Simulation summary

1. Mg3Mn3Se4Te2 (P3m1): DFT (PBEsol) (remark: not the ground state) elastic stiffness coefficient c44 10.35 GPa, highest spin magnetic moment among all atomic sites 4.350 Bohr magnetons, Poisson's ratio (Voigt–Reuss–Hill average) 0.374, longitudinal wave velocity of the polycrystalline aggregate 3.818 km/s, transverse acoustic velocity v_T in polycrystalline form 1.710 km/s, Debye temperature derived from elastic moduli 190.8 K
2. Sr2PtZn (P4/mmm): PET-OMAD-S (machine-learned potential) compression modulus 41 GPa
3. Ta2Pd5RuSi4 (I4/mmm): DFT (r2SCAN) average volume per atom 14 Å3/atom
4. YZr2B6 (P6/mmm): OFR2 mean density of states in a window of roughly ±0.2 eV centred on E_F 0.173 states/eV per atom
5. ZnCN2 (R-3m), -0.8% equibiaxial strain in (11-20): hybrid DFT (HSE06) calculated electronic band gap 3.4 eV [lab value: unstrained ZnCN2 (I-42d): band gap = 4.32 eV (indirect gap)]
6. InGaN2 (R-3m): LAK average volume per atom 11 Å3/atom
7. LaInO (P4/nmm): DFT (r2SCAN) average volume per atom 24 Å3/atom
8. HfVSn (I4/mmm): DFT (PBEsol) (remark: without LO-TO splitting) top zone-centre optical mode 276 1/cm
9. PbSnSeS (Pmm2), +1% equibiaxial strain in (100): DFT (PBEsol) (remark: without LO-TO splitting) top zone-centre optical mode 200 1/cm
10. AgIn2Sn (Cm): HISS (remark: doubtful) mean density of states in a window of roughly ±0.2 eV centred on E_F 0.410 states/eV per atom
11. CdMgZn3S2Te3 (Cm): DFT (PBEsol) (remark: doubtful) reciprocal of the direction-averaged inverse hole effective mass 0.248 m_0
12. TaNbCo (Fmmm): SevenNet-l3i5 (machine-learned potential) compression modulus 216 GPa
13. GaAlPSb (Pmc21): DFT (PBEsol) (remark: without LO-TO splitting) top zone-centre optical mode 429 1/cm
14. CaCuBiTe3 (P21/m): DFT (r2SCAN) calculated electronic band gap 0.9 eV
15. Pb3SnO6 (R-3), under uniaxial strain of -1% in the [11-20] direction: MACE-MPA-0+D3(BJ) (machine-learned potential) average volume per atom 15 Å3/atom
16. TiSnS2Se2 (Pm): TM (remark: doubtful: it includes the strain energy of another functional's geometry) formation energy -0.8 eV/atom